Calculated properties

Calculations on Pt2CoPdNi4Si4 [Amm2] (+1% biaxial strain in the (001) plane, other dimensions held) with DFT-HSE06 yield a calculated energy band gap of 0.0 eV.

With EAM (force field), we obtain for W₂Mo₅ [#139] a shear modulus (VRH average) of 131.5 GPa, a VRH-averaged elastic modulus E of 343.2 GPa, a stiffness matrix element C11 of 484.2 GPa, a stiffness matrix element C12 of 197.2 GPa, a stiffness matrix element C13 of 197.9 GPa and a stiffness matrix element C33 of 485.7 GPa.

Calculations on ordered Cd₀.₂₅Hg₀.₂₅Zn₀.₅S [#121] with DFT-PBEsol yield an electron effective mass m* of 0.11 m_e.

With DFT-r2SCAN, we obtain for Ni₄In₃Sn₂Sb [#156] ((0001) plane strained biaxially by -2.4%) an out-of-plane strain normal to (0001) of 2.581 %.

With r2SCAN+D3(BJ), we obtain for BaBi₄O₆Br₂ [#139] a formation energy from the elements of -1.6 eV/atom.

Calculations on C₁₈H₂₂Al₂O₄Se₂ [#2] (under 2 GPa pressure) with HSE06+D3 yield a lattice parameter along the a axis of 6.953 Å, a lattice constant b of 7.752 Å, a unit-cell parameter c of 9.325 Å, a mass per unit volume of 1.841 g cm⁻³, an average distance from each atom to its closest neighbor of 1.183 Å and a distance from selenium to the closest atom in its first coordination shell of 1.886 Å. Experimentally, C18H22Al2O4Se2 (P-1) has a = 7.582, b = 7.859, c = 9.786 Å (single crystal, 163 K, single-crystal X-ray diffraction, on the paper's own axes).

Calculations on In3P2As [P-4m2] (P-4m2 order with 44% unlike pairs) with DFT-HSE06 yield a lattice parameter along the a axis of 4.219 Å, a unit-cell parameter c of 17.91 Å, a mass per unit volume of 5.015 g cm⁻³ and an average distance from each atom to its closest neighbor of 2.575 Å.

With vdW-DF3-opt1, we obtain for C₆H₁₄N₄O₄Te₂ [#2] (under 2 GPa pressure) a V/N of 10 Å³/atom.

Calculations on PbCd₆Te₇ [#160] with DFT-PBEsol yield a V/N of 36 Å³/atom.

With DFT-r2SCAN, we obtain for Ga2SiO5 [Pnma] (at 9 GPa) an electron effective mass m* of 0.37 m_e.

With MACE-MPA-0 (machine-learned potential), we obtain for Lu₄Co₂Sn₅ [#12] a V/N of 22 Å³/atom.

With QSGW, we obtain for Al2SeS [P2/m] a calculated energy band gap of 3.1 eV.